First-principles data

Mg2Zn3S5 (R3m), (11-20) surface, 7.7 Å film
functional: DFT-PBEsol
IP: 6.16 eV

Mo1 Na2 O4 (Fd-3m)
functional: HSE03
computed maximum gap around the Fermi energy: 5.670 eV
computed electronic gap between occupied and empty levels: 5.670 eV
measured: optical gap 4.57 eV (absorption edge from [F(R)hv]^2 plot, UV-Vis diffuse reflectance)

TiP-type ZrAs(11-20) slab (P63/mmc), slab thickness = 5.7 Å
functional: DFT-PBEsol
avg. NN distance r_NN: 2.589 Å
vertical distance between the film's topmost and bottommost nuclei: 4.216 Å
shortest nearest-neighbor distance: 2.535 Å

FeB-type TiSi
functional: DFT-r2SCAN
density of electronic states g(E) within roughly 0.4 eV on either side of the Fermi level: 0.373 states/eV per atom

Ag1 I1 O4 (I-42m)
functional: SevenNet-l3i5 (machine-learned potential)
mean atomic volume: 17.8 Å3/atom
measured: Ag1 I1 O4 (I41/a): volume 14.51 Å³/atom (diffraction)

Co1 Cu5 Pt1 (Cm)
functional: DFT-PBEsol
unit-cell edge length a: 10.95 Å
unit-cell edge length b: 2.611 Å
lattice parameter c: 6.227 Å
crystal density: 11.44 g/cc
avg. NN distance r_NN: 2.496 Å
β angle of the conventional unit cell: 111.2 degrees

As1 P1 Sn1 Zn1 (Cc)
functional: PET-OMat-S (machine-learned potential)
bulk modulus B_0: 58 GPa

LuCoMnSi2 (I-4m2), (100) surface, 3.9 Å film
functional: DFT-PBE
total magnetic moment per atom: 0.74 μB per atom

C2 Nb1 Si1 (P63mc), Nb-site Ta (Ta_Nb), 1 out of 8
functional: DFT-r2SCAN
density of electronic states g(E) within roughly 0.4 eV on either side of the Fermi level: 0.380 states/eV per atom

ordered CdSe0.5Te0.5 (Pmn21), Te-site Bi (Bi_Te), doped with 25% bismuth
functional: DFT-r2SCAN
unit-cell edge length a: 4.340 Å
unit-cell edge length b: 7.962 Å
lattice parameter c: 7.428 Å
average bond length at the dopant site (4 nearest neighbors): 2.849 Å
per-atom volume change ΔV/V_0: 0.380 %

Cl1 F1 H1 Na1(11-20) slab (R3m), slab thickness = 10.2 Å
functional: PBE0@PBE
IP: 8.42 eV

ordered In0.5Ga0.5P0.5Sb0.5 (P3m1), neutral antisite In on the Sb sublattice (In_Sb), 36-atom simulation cell, with respect to the elemental phases
functional: rSCAN
remark: doubtful: it includes the strain energy of another functional's geometry
formation energy: 0.87 eV

hexagonal close-packed Ir(0001) slab, slab thickness = 15.6 Å
functional: DFT-PBE
vacuum work function: 5.56 eV
measured: Ir (Fm-3m): work function 5.3 eV (clean surface in vacuum)

C2 Mo1 Ta1 (P-6m2)
functional: SevenNet-l3i5 (machine-learned potential)
formation enthalpy: -0.14 eV per atom

rock-salt RbCl (Fm-3m), (001) surface, 13.1 Å film
functional: PBE+D3
conduction band minimum below the vacuum level: 1.19 eV
measured: RbCl (Fm-3m): electron affinity 0.5 eV (film, photoelectric yield with synchrotron radiation)

O3 Re1 (P6322), Re-site vanadium, (0001)-oriented, in-plane biaxial strain of +1.5%, 1 of 6 sites doped
functional: DFT-PBE
remark: doubtful: it includes the strain energy of another functional's geometry
substitution energy: -1.29 eV

S1 Se3 Sn1 Zr1 (Cm), free-standing 2D crystal, 1L
functional: PBE+D3(BJ)
harmonic average of the effective mass of holes over crystal directions: 0.294 mₑ

Ba2ZrTiO6 (P4mm)
functional: MACE-MPA-0 (machine-learned potential)
mean atomic volume: 14.5 Å3/atom

CsCl-type RbI (Pm-3m)
functional: PBE0@PBE
computed maximum gap around the Fermi energy: 5.274 eV
computed electronic gap between occupied and empty levels: 5.274 eV
measured: RbI (rocksalt, Fm-3m): band gap 6.1 eV

Pt3 Se5 Te1 (P3m1), neutral antisite Se on the Te sublattice (Se_Te), 36-atom simulation cell, with respect to the elemental phases
functional: PBE+D3(BJ)
formation energy: -0.08 eV

Mo3 S4 Se4 Ta1 (P3m1)
functional: DFT-PBE
remark: doubtful: it includes the strain energy of another functional's geometry
formation enthalpy: -0.77 eV per atom

Bi1 S4 Sb1 Sn1 (R3m), free-standing 2D crystal, 1L
functional: rev-vdW-DF2
computed smallest direct gap: 0.940 eV

ordered Hf0.5Ti0.5Si2 (F222)
functional: DFT-PBEsol
density of electronic states g(E) within roughly 0.4 eV on either side of the Fermi level: 0.336 states/eV per atom

Hf1 O2(100) slab (P42/nmc), slab thickness = 8.9 Å
functional: HSE06@PBE
computed E_gap: 4.82 eV
measured: bulk Hf1 O2 (monoclinic, P21/c): band gap 5.7 eV

Bi3 Sb1 Te6 (Cm), free-standing 2D crystal, 2-layer stack
functional: HSEsol
computed E_gap: 0.75 eV

Ba1 S1 Se1 (Cc)
functional: PBEsol+D3(BJ)
remark: doubtful: it includes the strain energy of another functional's geometry
formation enthalpy: -1.47 eV per atom

B3 Ga1 N2 P2 (Cm)
functional: DFT-r2SCAN
density of electronic states g(E) within roughly 0.4 eV on either side of the Fermi level: 0.091 states/eV per atom

Al2 As3 In1(11-20) slab (P3m1), slab thickness = 4.1 Å
functional: DFT-PBEsol
computed E_gap: 1.75 eV

As2 Ga3 P1(11-20) slab (P3m1), slab thickness = 3.9 Å
functional: DFT (LDA)
specific surface energy: 0.72 J m-2

ordered Hf0.5Zr0.5N(110) slab (P4/mmm), slab thickness = 11.3 Å
functional: DFT-PBE
vacuum work function: 2.29 eV

diamond (C), (110) face, H-terminated 15.1 Å slab
functional: DFT-PBEsol
conduction band minimum below the vacuum level: 0.94 eV

O7 Sc2 Si1 Ti1 (Cm), neutral interstitial Cu (Cu_i), 33-atom simulation cell, with respect to the elemental phases
functional: SevenNet-0 (machine-learned potential)
formation energy: 2.82 eV